Calculated properties

MgS3Te2Zn4 in Imm2, orthorhombic, -1% uniaxial strain along [100]
functional: r2SCAN
longest distance from Te to its first shell of neighbours: 2.727 Å
mean transverse strain: 0.286 %

Au2MgYZn2 in P-3m1, trigonal
functional: r2SCAN
remark: doubtful
resistivity from phonons at 300 K (along c): 24.47 μΩ cm

MgRu4Zr in F-43m, cubic
functional: PBEsol
density of states within about 0.2 eV of the Fermi level: 1.147 states/eV per atom

NaTlSeTe in I212121
functional: PBEsol
lowest optical phonon at the zone centre (negative if imaginary): 19.93 cm⁻¹

MgYZn2Pb in I-4m2
functional: r2SCAN
lowest optical phonon at the zone centre (negative if imaginary): 67.10 cm⁻¹

Al2Ga2N3P in P3m1, trigonal
functional: HSE06
remark: doubtful: it includes the strain energy of another functional's geometry
energy of formation: -0.60 eV/atom

K2NaSb in F-43m, cubic
functional: mBEEF
mean electron mass: 0.16 m_e

Al4P5Sc in I-4, tetragonal
functional: LDA
remark: without LO-TO splitting
top optical phonon: 427 cm-1

FeSi2 (iron disilicide) in Fmmm, orthorhombic
functional: PBEsol
volume: 12.0 Å³/atom
measured: FeSi2 (P4/mmm): volume = 12.88 Å³/atom (diffraction)

BaGa3Mg in I-4m2, tetragonal
functional: PBEsol
elastic constant C33: 77.59 GPa
elastic constant C44: 45.26 GPa
Poisson's ratio (Hill average): 0.223
longitudinal speed of sound in a polycrystal: 4.113 km/s
transverse speed of sound in a polycrystal: 2.457 km/s
elastic Debye temperature: 284.6 K

CdSiF6 in R-3
functional: PBEsol
static permittivity: 5.4

Ge2O6Ti in P-31m, trigonal
functional: rigid-ion Morse (force field)
elastic constant C44: 120.1 GPa
Poisson's ratio (Hill average): 0.271
longitudinal speed of sound in a polycrystal: 8.739 km/s
transverse speed of sound in a polycrystal: 4.902 km/s
elastic Debye temperature: 759.1 K

AuLaSb2Zn in P3m1, trigonal
functional: PBEsol
lowest optical phonon at the zone centre (negative if imaginary): 55.88 cm⁻¹

AgCuSc2 in Cmcm, orthorhombic
functional: AM05
density of states within about 0.2 eV of the Fermi level: 0.770 states/eV per atom

Ga5LaPd in P4/mmm, tetragonal
functional: r2SCAN
volume: 19.9 Å³/atom

Co2FeSb in I4/mmm, tetragonal
functional: HSE12s
remark: doubtful: the cell isn't fully relaxed
calculated band gap: 0.00 eV